Computed values

PET-OMAD-S (machine-learned potential) predicts that TiZr<sub>2</sub>TaSi<sub>4</sub> (Pmmm, orthorhombic) (remark: without LO-TO splitting) has a highest zone-center phonon of 369 cm⁻¹.

PBEsol gives vesignieite BaH<sub>2</sub>Cu<sub>3</sub>V<sub>2</sub>O<sub>10</sub> (C2/m, monoclinic) a lattice constant a of 10.18 Å, a lattice constant b of 5.979 Å, a lattice constant c of 7.788 Å, a density of 4.740 g/cm³, a mean distance to the nearest neighbour of 1.626 Å and a β of the conventional cell of 119.0 °. Experimentally, it has a = 10.271, b = 5.911, c = 7.711 Å (on the paper's own axes). Experimentally, BaH2Cu3V2O10 (vesignieite) has a density of 4.682 g/cm³ (single crystal, calculated specific gravity, X-ray cell).

LDA predicts that La3NbO7 (Cmcm) (-1.2% uniaxial strain along [100]) (remark: doubtful) has an electron effective mass of 1.42 electron masses.

GW (G₀W₀@PBEsol) gives lithium strontium hexafluoroaluminate (LiSrAlF<sub>6</sub>) (P312, trigonal) a computed band gap of 11.6 eV. As measured, LiSrAlF6 (P-31c) has an optical gap of 10.4 eV (optical absorption edge).

PBEsol gives a freestanding sheet of TaWSe<sub>4</sub> a lattice constant a of 3.353 Å, a lattice constant b of 5.813 Å, a mean distance to the nearest neighbour of 2.541 Å and a height between the outermost atoms of 3.381 Å.

PBEsol predicts that ZnAl2 (P-3m1) (-3% biaxial strain in the (0001) plane) (remark: doubtful: the k-mesh, or the interpolation on it, may be too coarse) has a volume of 15 Å³ per atom.

vdW-DF-cx predicts that CaSrNF (R3m) (+0.5% biaxial strain in the (0001) plane) has an energy relative to the unstrained cell of 0.468 meV/atom and a mean in-plane stress, positive in tension of 0.804 GPa.

PBE gives Li8TiGeO8 (Amm2) (on the lattice of Li8SiGeO8) a mean distance to the nearest neighbour of 1.853 Å and a mean distance from the Ti site to its 4 nearest neighbours of 1.826 Å.